First-principles data

Q: What does revPBE give for a (010) slab of Sb₄SeTe₅ [C2/m, no. 12] (slab thickness = 8.5 Å)?
A: The electron affinity is 3.73 eV.

Q: What does r²SCAN give for a (10-10) slab of InN (slab thickness = 9.2 Å)?
A: The electron affinity is 4.74 eV.
Experimentally, InN (P63mc) has an electron affinity of 5.8 eV (approximate value).

Task: estimate the GGA-PBEsol result for the (001) surface of ZrGeO4 [I41/a] (10.5 Å film).
Answer: electron affinity 3.77 eV

Task: estimate the r²SCAN+rVV10 result for a 2D slab of 1T-CCl₂Sc₂ [P-3m1, no. 164] (2 layers thick).
Answer: electron affinity 5.03 eV

Q: What does rev-vdW-DF2 give for a 2D slab of tetradymite-type Bi₂Se₂Te (layer number N = 1)?
A: The electron affinity is 5.25 eV.

Q: What does PBE0@PBE give for a (11-20) slab of ClF₃Sr₂ [R3m, no. 160] (slab thickness = 4.2 Å)?
A: The electron affinity is 1.07 eV.

Task: estimate the GGA-PBEsol result for a (110) slab of NiPV [F-43m, no. 216] (slab thickness = 3.8 Å) (remark: doubtful).
Answer: electron affinity 4.62 eV

Q: What does GGA-PBEsol give for a (11-20) slab of C₂SiTi [P3m1, no. 156] (slab thickness = 6.5 Å)?
A: The electron affinity is 3.48 eV.

Task: estimate the DFT-LDA result for a sheet of SnPbSe2 (remark: doubtful).
Answer: electron affinity 3.32 eV

Task: estimate the PBEsol+D3(BJ) result for a (0001) slab of beta-N₄Si₃ (slab thickness = 5.8 Å).
Answer: electron affinity 3.80 eV
In the lab, N4Si3 (amorphous) shows an electron affinity of 2.1 eV.

Task: estimate the GGA-PBEsol result for a (100) slab of Pb₆S₅Se [C2/m, no. 12] (slab thickness = 12.6 Å).
Answer: electron affinity 3.58 eV

Task: estimate the GGA-PBE result for a (10-10) slab of OZn (slab thickness = 11.2 Å).
Answer: electron affinity 4.86 eV
As measured, it has an electron affinity of 4.6 eV ((10-10) face).

Task: estimate the HSE result for a 2D slab of SSeSn [Cm, no. 8] (2 layers thick) (remark: doubtful).
Answer: electron affinity 5.14 eV

Task: estimate the GGA-PBE result for a (100) slab of C₂GeSi₃ [Imm2, no. 44] (slab thickness = 6.2 Å).
Answer: electron affinity 4.83 eV

Task: estimate the GGA-PBEsol result for a (100) slab of Al₃AsIn₂P₄ [Imm2, no. 44] (slab thickness = 6.0 Å).
Answer: electron affinity 4.96 eV

Q: What does GGA-PBE give for a (010) slab of Ga₂Te₃ [Cc, no. 9] (slab thickness = 6.4 Å)?
A: The electron affinity is 4.41 eV.

Q: What does revPBE+D3(BJ) give for a (010) slab of AlGaP₂ [Pmc2₁, no. 26] (slab thickness = 20.0 Å)?
A: The electron affinity is 3.67 eV.

Task: estimate the GGA-PBE result for a 2D slab of Cl₆ScY [R3, no. 146] (layer number N = 1).
Answer: electron affinity 4.23 eV

Task: estimate the DFT-LDA result for a 2D slab of MoS₄W [Cm, no. 8] (2 layers thick) (remark: doubtful).
Answer: electron affinity 4.45 eV

Q: What does GGA-PBEsol give for a (010) slab of monoclinic HNaO (slab thickness = 8.4 Å)?
A: The electron affinity is 1.48 eV.

Task: estimate the DFT-LDA result for a sheet of As [Cmce] (1 layer).
Answer: electron affinity 4.13 eV

Q: What does GGA-PBEsol give for a (110) slab of chalcopyrite CuInSe₂ [I-42d, no. 122] (slab thickness = 8.2 Å)?
A: The electron affinity is 4.39 eV.
As measured, CuInSe2 (I-42d) has an electron affinity of 4.6 eV.

Q: What does r²SCAN give for the (100) surface of GaAlAs2 [Pmn21] (10.1 Å film)?
A: The electron affinity is 4.27 eV.

Task: estimate the PBE+D3(BJ) result for a (110) slab of GaSb (slab thickness = 4.3 Å).
Answer: electron affinity 3.85 eV
Experimentally, it has an electron affinity of 4.06 eV (single crystal, (110) face, photoelectric threshold minus gap).

Q: What does GGA-PBEsol give for the (11-20) surface of Ga2AlP2Sb [P3m1] (8.0 Å film)?
A: The electron affinity is 4.20 eV.

Q: What does PBE+D3(BJ) give for a sheet of ZrSSe [P63mc] (1 layer) (remark: doubtful)?
A: The electron affinity is 5.61 eV.

Task: estimate the revPBE result for the (110) surface of zinc-blende BP [F-43m] (14.4 Å film).
Answer: electron affinity 5.03 eV

Task: estimate the r²SCAN+D3(BJ) result for a sheet of InGa5Te6 [Cm] (2 layers).
Answer: electron affinity 3.87 eV

Q: What does r²SCAN give for a (110) slab of tetragonal GeO₂ (slab thickness = 6.3 Å)?
A: The electron affinity is 5.83 eV.

Task: estimate the PBE+D3(BJ) result for a 2D slab of BrInO [Pmmn, no. 59] (2 layers thick).
Answer: electron affinity 4.92 eV

Q: What does PBE+D4 give for a 2D slab of Sb₂SeTe₂ [R-3m, no. 166] (3 layers thick) (remark: doubtful)?
A: The electron affinity is 3.42 eV.

Q: What does GGA-PBEsol give for the (11-20) surface of HgZnSeTe [R3m] (8.6 Å film)?
A: The electron affinity is 4.36 eV.